DFT results

formula  space group  case  theory  remark  volume [Å³/atom]  observed
LiMg2Pt  Fm-3m  biaxial ε_∥ = -1%, (001) plane  DFT-PBEsol  -  16.0  -
B2 PtSc  Pm-3m  -  DFT-PBEsol  -  17.4  volume = 17.48 Å³/atom (diffraction)
δ′-NTi2  -  biaxial ε_∥ = -2%, (001) plane  DFT-PBEsol  -  12.0  unstrained NTi2 (I41/amd): volume = 12.58 Å³/atom (diffraction)
ZrVC2  P4/mmm  -  DFT-PBE  -  11.1  -
PtSeTe  P3m1  pressure: 1.5 GPa  vdW-DF2  doubtful: it relaxed to a cell whose proportions differ from the given one's by over 8%  26.0  -
HfZr2TiO8  Pm  -3% biaxial strain in the (001) plane  DFT-PBEsol  -  19.3  -
B2LaO6Sc  R-3  +1.5% strain applied along the [11-20] axis  SCAN  -  11.8  -
PbS  Cmcm  -  rVV10  -  27.0  PbS (Fm-3m): volume = 26.15 Å³/atom (diffraction)
AsIn4P3  Amm2  +2% strain applied along the [001] axis  MACE-MPA-0 (machine-learned potential)  -  27.5  -
CMoW  I-4m2  -  DFT-PBEsol  -  12.2  -
PdSe2  P63/mmc  -  rev-vdW-DF2  -  20.6  PdSe2 (Pbca): volume = 21.20 Å³/atom (diffraction)
Al2AsP  Cm  -  PET-OMat-S (machine-learned potential)  -  22.2  -